Calculated properties

Ag2CuPSe4 [I-4] by DFT-r2SCAN → formation energy from the elements -0.17 eV atom⁻¹
PaCo [Cmcm] by r2SCAN+rVV10 → formation energy from the elements -0.19 eV atom⁻¹
Hf4TaC4N [I4/m, no. 87] by DFT-r2SCAN → formation energy from the elements -1.18 eV atom⁻¹
Na26Li2Mg24RhBi25 [P4, no. 75] by r2SCAN+rVV10 → formation energy from the elements -0.48 eV atom⁻¹
W8Fe2Al [I4/mmm, no. 139] by DFT-r2SCAN → formation energy from the elements 0.01 eV atom⁻¹
LiCuO [I4/mmm] by DFT-r2SCAN → formation energy from the elements -1.30 eV atom⁻¹; vs experiment: formation enthalpy -391.1 kJ/mol (powder, 298 K, HCl solution calorimetry at room temperature)
ordered In0.75Ga0.25P [P-4m2, no. 115] by r2SCAN+rVV10 → formation energy from the elements -0.37 eV atom⁻¹
FePd3Tl [Cmmm, no. 65] by DFT-r2SCAN → formation energy from the elements -0.18 eV atom⁻¹